Calculated properties

r2SCAN0 predicts that orthorhombic SiSn [Pmma, #51] (at 8 GPa) has a calculated smallest direct gap of 0.994 eV. mBEEF gives Rb5NaSOTe [P4mm] a volume of 42.9 Å³/atom. HSE predicts that MgCdSe2 [Cm] has a volume of 27.6 Å³/atom. vdW-DF3-opt1 predicts that rhombohedral Ca$_2$NH [R$\bar{3}$m, #166] has a volume of 15.5 Å³/atom. In the lab, Ca2NH (Fd-3m) shows a volume of 16.28 Å³/atom (293 K, diffraction).